First-principles data

| Compound | Symmetry | System | Functional | Result | measured |
|---|---|---|---|---|---|
| CsBaI3 | Cmcm | - | PBEsol0 | calculated band gap 5.38 eV | - |
| monoclinic MgGa | #12 | - | PET-MAD-S 1.6 (machine-learned potential) | volume 19.0 Å³ per atom | MgGa (I41/a): volume 19.16 Å³/atom (diffraction) |
| cubic MoCoIrGe | #216 | - | OFR2 | density of states within about 0.2 eV of the Fermi level 0.509 states/eV per atom; mean Fermi velocity 2.948 10⁵ m/s | - |
| orthorhombic Mo4Co3Ir | #25 | at 6 GPa | SCAN | density of states within about 0.2 eV of the Fermi level 0.861 states/eV per atom | - |